Computed values

chalcopyrite ZnSnAs2 [I-42d], -0.75% biaxial strain in the (001) plane by HSE06 → V/N 25.3 Å^3/atom [lab value: unstrained ZnSnAs2 (I-42d): volume 25.04 Å³/atom (diffraction)]
Zn4P [#221] by r2SCAN → DOS near E_F (about ±0.2 eV) 0.359 states/eV per atom
NbMnPtAl [#216] by MACE-MPA-0 (machine-learned potential) → V/N 14.8 Å^3/atom
BAl2N2As [P3m1] by SevenNet-0 (machine-learned potential) → bulk modulus K 158 GPa
Hf2MnCo3 [R-3m] by PBEsol → bulk modulus K 196 GPa
NaLiZnTe2 [P3m1] by HSE06 → ρ_calc 4.389 g/cm³, average nearest-neighbor distance ⟨d_NN⟩ 2.774 angstrom, lattice constant a 4.470 angstrom, c-axis lattice parameter 7.663 angstrom, average distance from the Te site to its 4 nearest neighbors 2.734 angstrom
Mn5ZnGa4 [#123], biaxially strained by +0.8% in the (001) plane by PBEsol+DMFT → largest long-lived d-shell local moment in the paramagnetic state 2.700 Bohr magnetons, max. instantaneous d moment 3.051 Bohr magnetons
InGaB2P4 [P1] by TM (remark: doubtful: it includes the strain energy of another functional's geometry) → formation energy -0.01 eV/atom